{"compound": "HgBr₂", "space_group": "P3m1", "method": "DD-RSH-CAM", "calculated smallest direct gap [eV]": 3.551, "experiment": "HgBr2 (Cmc21): band gap 3.3 eV"}
{"compound": "PbTe₃", "space_group": "P4/mmm", "method": "AM05", "calculated band gap [eV]": 0.00}
{"compound": "cubic V₂MnO₄", "system": "with the lattice vectors of ZnV₂O₄", "method": "r2SCAN meta-GGA", "remark": "doubtful: the run may have ended in a false, metastable or unconverged electronic or spin state", "lowest optical phonon at the zone centre (negative if imaginary) [cm⁻¹]": -1170}
{"compound": "Na₃TeF", "space_group": "Pm3̄m", "system": "-0.8% equibiaxial strain in (001)", "method": "DFT-LDA", "volume [Å³/atom]": 18.8}
{"compound": "Ga₄N₃As", "space_group": "P3m1", "system": "+3% uniaxial deformation along [11̄00], cell otherwise fixed", "method": "r2SCAN meta-GGA", "lowest optical phonon at the zone centre (negative if imaginary) [cm⁻¹]": 59.83}
{"compound": "ordered In₀.₅Al₀.₂₅Ga₀.₂₅Se", "space_group": "I4̄2m", "system": "with the lattice vectors of In₂AlGaTe₄", "method": "GW (G0W0 from HSE06)", "calculated band gap [eV]": 1.14}
{"compound": "ordered Sc₀.₅Al₀.₅N", "space_group": "R3̄m", "system": "+3% equibiaxial strain in (0001)", "method": "r²SCAN-L", "volume [Å³/atom]": 10.3}
{"compound": "TaRb₂FrO₄", "space_group": "I4̄2m", "method": "r2SCAN meta-GGA", "energy of formation [eV/atom]": -2.39}
{"compound": "Co₂NbB₄", "space_group": "Immm", "method": "PET-OMat-S (machine-learned potential)", "volume [Å³/atom]": 8.6}
{"compound": "ScAgGeS₄", "space_group": "I4̄", "method": "r2SCAN meta-GGA", "lowest optical phonon at the zone centre (negative if imaginary) [cm⁻¹]": 48.56}
{"compound": "WSSe", "space_group": "P-3m1", "system": "-1.6% biaxial strain in the (0001) plane", "method": "PBEsol on HSE06 bands+SOC", "remark": "doubtful", "hole mobility at 300 K (normal to the strained plane) [cm²/(V s)]": 151.9}
{"compound": "anatase-type TaNO", "system": "-1.5% equibiaxial strain in (001)", "method": "LC-ωPBE", "calculated band gap [eV]": 7.88, "experiment": "unstrained TaNO (P21/c): band gap 2.37 eV (powder, optical)"}
{"compound": "In2SnTeO8", "space_group": "Cmmm", "system": "at 6 GPa", "method": "r2SCAN meta-GGA", "lowest optical phonon at the zone centre (negative if imaginary) [cm⁻¹]": 64.04}
{"compound": "Ti3WAu2", "space_group": "P4/mmm", "method": "r2SCAN meta-GGA", "volume [Å³/atom]": 16.7}
{"compound": "ordered Cs₀.₂₅Rb₀.₇₅HPo", "space_group": "Imm2", "method": "r2SCAN meta-GGA", "density [g/cm³]": 4.854, "mean distance to the nearest neighbour [Å]": 2.403, "lattice constant a [Å]": 6.160, "lattice constant b [Å]": 12.99, "lattice constant c [Å]": 10.52, "mean distance from Rb to its 4 nearest neighbours [Å]": 3.277}
{"compound": "AlTa₄", "space_group": "I4/m", "method": "r²SCAN-L", "volume [Å³/atom]": 17.9}
{"compound": "Mg₂CdS₂Se", "space_group": "Imm2", "method": "PET-OMat-S (machine-learned potential)", "remark": "without LO-TO splitting", "top optical phonon [cm-1]": 325}
{"compound": "cyclohexasulfur (S)", "system": "at a pressure of 0.5 GPa", "method": "rVV10", "remark": "without LO-TO splitting", "top optical phonon [cm-1]": 430, "experiment": "S (R-3) at ambient pressure: highest zone-centre phonon 471 cm⁻¹ (183 K, Raman)"}
{"compound": "FeAuO₂", "space_group": "R3̄m", "method": "BEEF-vdW", "density of states within about 0.2 eV of the Fermi level [states/eV per atom]": 0.691, "mean Fermi velocity [10⁵ m/s]": 1.515, "spin polarisation near the Fermi level [%]": -32.79, "largest spin moment on one atom [μB]": 3.942}
{"compound": "ZnAgNaSiTe₄", "space_group": "I4̄", "method": "HSE06 hybrid DFT", "volume [Å³/atom]": 31.7}
{"compound": "LiIrTe2", "space_group": "P-3m1", "system": "+4.5% shear strain between [11-20] and [1-100]", "method": "DFT-LDA", "calculated band gap [eV]": 0.00}
{"compound": "Y6C2NO3", "space_group": "C2/m", "system": "at 6 GPa", "method": "SevenNet-0 (machine-learned potential)", "lowest optical phonon at the zone centre (negative if imaginary) [cm⁻¹]": 119.8}
{"compound": "V2GeSn", "space_group": "Pmm2", "method": "GGA-PBEsol", "volume [Å³/atom]": 19.0}
{"compound": "W4CuGa", "space_group": "I422", "method": "r2SCAN meta-GGA", "remark": "doubtful", "mean distance to the nearest neighbour [Å]": 2.542}
{"compound": "Ba₃As₂P₄N₈O₆", "space_group": "P1̄", "system": "+1.2% strain applied along the [001] axis", "method": "r2SCAN meta-GGA", "longest distance from Ba to its first shell of neighbours [Å]": 3.217, "mean transverse strain [%]": -0.298}
{"compound": "TlCdPSe", "space_group": "R3m", "method": "B3PW91", "calculated band gap [eV]": 0.58}
{"compound": "Y2AgAu3In2", "space_group": "P-4m2", "method": "PET-MAD-S 1.6 (machine-learned potential)", "shear modulus (Hill average) [GPa]": 16.92, "Young's modulus (Hill average) [GPa]": 47.34, "highest zone-centre vibration of the computed cell [cm⁻¹]": 160.7, "energy of mixing from YAg2In and YAu2In in the Fm-3m structure [meV/atom]": -4.971, "Poisson's ratio (Hill average)": 0.399, "longitudinal speed of sound in a polycrystal [km/s]": 3.045}
{"compound": "Sc4Al2CN", "space_group": "P-3m1", "method": "GGA-PBEsol", "volume [Å³/atom]": 16.5}
{"compound": "V₂BiTaO₁₀", "space_group": "Amm2", "system": "with the lattice vectors of TaNbV₂O₁₀", "method": "r2SCAN meta-GGA", "remark": "without LO-TO splitting", "top optical phonon [cm-1]": 992}
{"compound": "Al₄PdRu₃", "space_group": "Pmmm", "method": "PET-MAD-S 1.6 (machine-learned potential)", "energy of formation [eV/atom]": -0.84}
{"compound": "ZrAuIn", "space_group": "Cmcm", "method": "rSCAN", "density of states within about 0.2 eV of the Fermi level [states/eV per atom]": 0.415}
{"compound": "VMgI₃Br", "space_group": "C2/m", "method": "HSE06+D3(BJ)", "hole mass (harmonic mean over directions) [m_e]": 2.052, "shear modulus (Hill average) [GPa]": 13.70, "Young's modulus (Hill average) [GPa]": 34.32, "highest zone-centre vibration of the computed cell [cm⁻¹]": 271.3, "largest spin moment on one atom [μB]": 2.782, "energy of mixing from MgVI4 and MgVBr4 in the P2/m structure [meV/atom]": 10.62}